Formula  Symmetry  Case  Theory  Result  experimental value
potassium monoxide  Fm3̄m  -  PBE0@PBE  theoretical smallest direct gap 4.986 eV  -
MoW₃S₈  P6̄m2  -  PBE+D3(BJ)  theoretical smallest direct gap 1.497 eV  Mo0.25W0.75S2 (alloy, P63/mmc): optical gap 1.9 eV (1 layer, reflectance contrast at room temperature)
PtRbCsI₆  F4̄3m  -0.8% biaxial strain in the (111) plane  DFT-r2SCAN  theoretical smallest direct gap 0.675 eV  -
InGaN2  P3m1  -  DFT-PBEsol  theoretical smallest direct gap 0.303 eV  In0.5Ga0.5N (alloy, wurtzite, P63mc): band gap 1.75 eV (film, 295 K, optical absorption)
tungstic oxide  P4̄2₁m  -  RPBE  theoretical smallest direct gap 1.290 eV  WO3 (P21/c): smallest direct gap 3.5 eV (direct optical gap, photoelectrochemical)
La2YLuO6  Pm  -1.6% biaxial strain in the (100) plane  DFT-HSE06  theoretical smallest direct gap 5.650 eV  -
W3MoSe8  Pmm2  +1.5% biaxial strain in the (010) plane  PBE0@PBE  theoretical smallest direct gap 2.292 eV  -
pyrophanite (MnTiO3)  R-3  -3% biaxial strain in the (0001) plane  DFT-HSE06  theoretical smallest direct gap 2.935 eV; largest spin moment on one atom 4.460 μB  unstrained MnTiO3 (R-3): ordered moment 4.529 μB (for Mn, 5 K, neutron powder diffraction)
GaF3  R-3c  on the lattice of AlF3  DFT (LDA)  theoretical smallest direct gap 5.180 eV  unstrained GaF3 (R-3c): band gap 9.8 eV
AlScN₂  P3m1  -  DFT-PBEsol  theoretical smallest direct gap 3.047 eV  -
Sr3PbF8  Cmmm  on the lattice of Ca3PbF8  HSE06@PBE  theoretical smallest direct gap 6.508 eV  -
Zr₃Se₂S₄  P1̄  +1% biaxial strain in the (001) plane  optB88-vdW  theoretical smallest direct gap 1.200 eV  -